DFT results

GGA-PBE gives intermetallic AgAuCuIn in P3m1, trigonal (remark: doubtful) a mean magnitude of the group velocity on the Fermi surface of 10.31 10⁵ m/s.

GGA-PBE predicts that intermetallic MnRuCo$_{2}$Pb$_{2}$ in P$\bar{3}$m1, trigonal (uniaxial strain ε = +0.75% along [1$\bar{1}$00]) has a unit-cell parameter a of 4.432 Å, a c of 5.657 Å, a density ρ of 11.93 g/cm³, an average nearest-neighbour interatomic distance of 2.677 Å, a minimum first-shell distance around Pb of 2.635 Å and a longest Pb bond length in the first coordination shell of 3.067 Å.

Measurements on unstrained LaAlO3 (Pm-3m) find a volume of 11.08 Å³/atom (diffraction). WC gives cubic LaAlO$_{3}$ (uniaxial strain ε = +2% along [001]) a V/N of 11 Å3/atom.

GGA-PBEsol predicts that NaSb (sodium antimonide) in P4/mmm, tetragonal has a mean magnitude of the group velocity on the Fermi surface of 11.01 10⁵ m/s.

GGA-PBE predicts that Sr2NbSnO6 in C2/m has a V/N of 14 Å3/atom.

r²SCAN gives TaMo$_{2}$N$_{3}$ (tantalum molybdenum nitride) in P$\bar{3}$m1, trigonal (at 6 GPa) a unit-cell parameter a of 3.104 Å, a c of 7.331 Å, a density ρ of 11.26 g/cm³, an average nearest-neighbour interatomic distance of 2.159 Å, a minimum first-shell distance around N of 2.141 Å and a longest N bond length in the first coordination shell of 2.206 Å.

GGA-PBEsol gives LaYHf$_{2}$O$_{7}$ (lanthanum yttrium hafnium oxide) in Imma, orthorhombic (under biaxial strain of -1% in the (100) plane) a m$_{e}$* of 0.67 m_e.

GGA-PBE gives Sr$_{2}$Zr$_{2}$Se$_{3}$Te$_{3}$ in Amm2, orthorhombic an E$_{form}$ of -1.3 eV/atom.

LDA gives WAs (tungsten arsenide) in I4$_{1}$md, tetragonal (with the lattice vectors of TaAs) a DOS near E$_{F}$ (about ±0.2 eV) of 0.717 states/eV per atom and a mean magnitude of the group velocity on the Fermi surface of 3.661 10⁵ m/s.

GGA-PBEsol gives Au2GaSn2Sb in P-4m2 a density ρ of 9.631 g/cm³, an average nearest-neighbour interatomic distance of 2.824 Å, a unit-cell parameter a of 4.630 Å, a c of 6.618 Å and a mean distance between the gallium site and the 4 closest atoms of 2.777 Å.

LDA predicts that NbTaC2 in P4/mmm (on the lattice of ZrTaC2) has a DOS near E$_{F}$ (about ±0.2 eV) of 0.369 states/eV per atom and a mean magnitude of the group velocity on the Fermi surface of 8.018 10⁵ m/s.

GGA-PBE predicts that intermetallic CoNiAl$_{2}$ in P4/mmm, tetragonal (under biaxial strain of -1.2% in the (110) plane) has a unit-cell parameter a of 4.074 Å, a c of 2.853 Å, a density ρ of 6.021 g/cm³, an average nearest-neighbour interatomic distance of 2.487 Å, a minimum first-shell distance around Co of 2.487 Å and a longest Co bond length in the first coordination shell of 2.487 Å.

GGA-PBEsol predicts that ZrSiO$_{4}$ in F$\bar{4}$3m, cubic (remark: doubtful) has a hole eff. mass (directional harmonic avg.) of 2.111 m_e.

PBE+D3(BJ) predicts that SbGaNP in Pm, monoclinic (uniaxial strain ε = +0.75% along [001]) has a DOS near E$_{F}$ (about ±0.2 eV) of 0.109 states/eV per atom.

In the lab, BaZnF4 (Cmc21) shows a = 4.204, b = 14.573, c = 5.848 Å (290 K, diffraction, on the paper's own axes). r²SCAN predicts that BaZnF$_{4}$ (barium zinc fluoride) in Cmc2$_{1}$, orthorhombic (uniaxial strain ε = +1% along [100]) has a unit-cell parameter a of 4.255 Å, a b lattice parameter of 14.46 Å, a c of 5.783 Å, a density ρ of 5.203 g/cm³, an average nearest-neighbour interatomic distance of 2.108 Å and a minimum first-shell distance around Ba of 2.640 Å.

GGA-PBE predicts that Ti$_{3}$Mo$_{5}$CN$_{7}$ in Cm, monoclinic (under biaxial strain of +2.4% in the (010) plane) has a DOS near E$_{F}$ (about ±0.4 eV) of 0.396 states/eV per atom, a strain-induced change in total energy of 22.91 meV/atom and a mean in-plane stress σ$_{∥}$ (positive = tensile) of 15.16 GPa.